L12 ScPt₃ by LDA => average volume per atom 15.0 Å^3/atom [measured: volume 15.45 Å³/atom (diffraction)]
rhombohedral Hf₂CB (R3̄m) by optB88-vdW => average volume per atom 13.3 Å^3/atom
hexagonal ZrTaCu₂ (P6̄m2) by r2SCAN+SOC => average volume per atom 16.2 Å^3/atom
rutile ZnF2 (P42/mnm), at 8 GPa by PBEsol => average volume per atom 10.9 Å^3/atom [measured: ZnF2 (P42/mnm) at ambient pressure: volume 11.56 Å³/atom (293 K, diffraction)]
tetragonal TaAgCuAl (P4mm) by SevenNet-0 (machine-learned potential) (remark: doubtful: it relaxed to a cell whose proportions differ from the given one's by over 8%) => average volume per atom 14.9 Å^3/atom
tetragonal ordered Cd₀.₅Zn₀.₅S (P4̄m2), -2.4% equibiaxial strain in (001) by PBE+D3(BJ) => average volume per atom 22.2 Å^3/atom
γ-MoC (P6̄m2) by PBEsol => average volume per atom 10.2 Å^3/atom
purple plague (AuAl₂) (Fm3̄m) by revTPSS => average volume per atom 18.0 Å^3/atom [measured: volume 18.00 Å³/atom (diffraction)]
layered LiNbO₂ by vdW-DF-cx => average volume per atom 9.6 Å^3/atom [measured: volume 9.66 Å³/atom (diffraction)]
PtS (P42/mmc), at 12 GPa by PET-OMat-S (machine-learned potential) => average volume per atom 17.4 Å^3/atom [measured: PtS (P42/mmc) at ambient pressure: volume 18.36 Å³/atom (diffraction)]
trigonal ordered In₀.₅Ga₀.₅N (P3m1) by r2SCAN => average volume per atom 13.5 Å^3/atom
fluorite-type PtSn₂ (Fm3̄m) by PET-OMAD-S (machine-learned potential) => average volume per atom 22.4 Å^3/atom [measured: volume 22.19 Å³/atom (diffraction)]
rhombohedral Al₄N₃As (R3m) by PBEsol => average volume per atom 13.0 Å^3/atom
rock-salt CaSe, -2% equibiaxial strain in (001) by PBEsol => average volume per atom 24.4 Å^3/atom
β-ZrNCl, under 1.5 GPa by PET-OMat-S+D3(BJ) (machine-learned potential) => average volume per atom 16.6 Å^3/atom [measured: ZrNCl (R-3m) at ambient pressure: volume 17.29 Å³/atom (diffraction)]
AlN (F-43m) by SCAN => average volume per atom 10.4 Å^3/atom [measured: AlN (P63mc): volume 10.43 Å³/atom (diffraction)]
SnGeSSe (R3m), +3% biaxial strain in the (0001) plane by PBEsol => average volume per atom 23.3 Å^3/atom
tetragonal AgLi (I4₁/amd) by PET-OMAD-S (machine-learned potential) => average volume per atom 15.5 Å^3/atom [measured: AgLi (Pm-3m): volume 15.90 Å³/atom (diffraction)]
PbTiSe3 (P4mm) by r2SCAN => average volume per atom 28.5 Å^3/atom
B2 AuZn (Pm3̄m) by PBE => average volume per atom 16.2 Å^3/atom [measured: volume 15.58 Å³/atom (diffraction)]
beta-Li₃Sb, under 3 GPa by r2SCAN => average volume per atom 16.1 Å^3/atom [measured: Li3Sb (Fm-3m) at ambient pressure: volume 17.75 Å³/atom (diffraction)]
AlB2-type TaB₂ by PET-MAD-S 1.6 (machine-learned potential) => average volume per atom 9.1 Å^3/atom [measured: volume 8.81 Å³/atom (diffraction)]
MgO by r2SCAN+D4 => average volume per atom 9.1 Å^3/atom [measured: volume 9.35 Å³/atom (300 K, diffraction)]
rhombohedral Ba₃Al₃Si₂GeH₃ (R3) by PET-OMAD-S (machine-learned potential) => average volume per atom 20.5 Å^3/atom
cubic BaMg₃S₄ (Pm3̄m) by PBEsol => average volume per atom 22.2 Å^3/atom
hexagonal VAl₂ (P6/mmm) by PET-OMat-S (machine-learned potential) => average volume per atom 14.8 Å^3/atom
B2 RhY (Pm3̄m) by r2SCAN+SOC => average volume per atom 20.0 Å^3/atom [measured: volume 19.77 Å³/atom (diffraction)]
trigonal PtCuAl (P3m1) by EAM (force field) (remark: doubtful: it relaxed to a cell whose proportions differ from the given one's by over 8%) => average volume per atom 14.0 Å^3/atom
cubic YPd₂In (Fm3̄m) by PBEsol => average volume per atom 18.7 Å^3/atom
rhombohedral InBPSb (R3m), +1.5% equibiaxial strain in (0001) by vdW-DF-C09 => average volume per atom 22.7 Å^3/atom
trigonal AgAl (P3m1) by optB86b-vdW => average volume per atom 16.7 Å^3/atom [measured: AgAl (R-3m): volume 17.18 Å³/atom (diffraction)]
hcp Pb by PBEsol => average volume per atom 29.8 Å^3/atom [measured: volume 29.31 Å³/atom (diffraction)]